DFT results

Na₄Au₂CS (Amm2) by PW91 (remark: doubtful) → mean density of states in a window of roughly ±0.2 eV centred on E_F 0.048 states/eV per atom
CoAg (P-6m2), -2.4% uniaxial strain along [1-100] by SevenNet-0 (machine-learned potential) → volume 14.5 Å³ per atom
SiSn (R3m), under biaxial strain of -3% in the (0001) plane by DFT-PBE (remark: doubtful) → electron effective mass 0.21 m_0
SnSe₂ (Ibam) by DFT (LDA) → volume 29.0 Å³ per atom [experimental value: SnSe2 (P-3m1): volume = 25.74 Å³/atom (diffraction)]
In2PSb (P3m1) by MS2 (remark: doubtful: it includes the strain energy of another functional's geometry) → formation energy from the elements -0.09 eV per atom
ZnIn₂HfO₆ (R3̄) by DFT-PBE → formation energy from the elements -2.02 eV per atom
Ba2PCl (R-3m) by HSE06@PBE → calculated E_g^dir 1.698 eV
PtPdSi₂ (P4/mmm) by PET-OMat-S (machine-learned potential) → volume 14.4 Å³ per atom